formula & symmetry & system & method & volume [Å³/atom] & measured \\
\hline
CdMg$_{2}$S$_{2}$Se & R3m, #160 & pressurized to 4 GPa & OFR2 & 22.7 & - \\
AgHg2GaS4 & I-42m & +2% biaxial strain in the (001) plane & r2SCAN & 23.9 & - \\
monoclinic HfO2 & P21/c & +1% biaxial strain in the (010) plane & PET-OMat-S (machine-learned potential) & 11.8 & unstrained HfO2 (P21/c): volume = 11.53 Å³/atom (diffraction) \\
RbHgGaF$_{6}$ & P312, #149 & - & PBEsol & 18.2 & - \\
GaAl$_{2}$As$_{2}$Sb & Cm, #8 & - & PBEsol & 24.7 & - \\
HfTa3Nb4 & P4/mmm & - & r2SCAN-L & 18.6 & - \\
tetragonal Cu$_{2}$CdGeSe$_{4}$ & - & +1.6% [100] uniaxial strain & r2SCAN+D3(BJ)-ATM & 22.9 & - \\
Ti2Co2Cu & Immm & - & r2SCAN & 13.1 & - \\
La$_{2}$Ru$_{2}$GeSi & P4mm, #99 & - & optB88-vdW & 22.1 & - \\
Au & Fm$\bar{3}$m, #225 & +1.5% isotropic strain within the (111) plane & EAM (force field) & 17.2 & unstrained Au (Fm-3m): volume = 16.88 Å³/atom (293 K, diffraction) \\
Ca2RhZn3 & R-3m & - & r2SCAN & 18.6 & - \\
defect chalcopyrite CoGa$_{2}$S$_{4}$ & - & - & PBEsol & 19.8 & - \\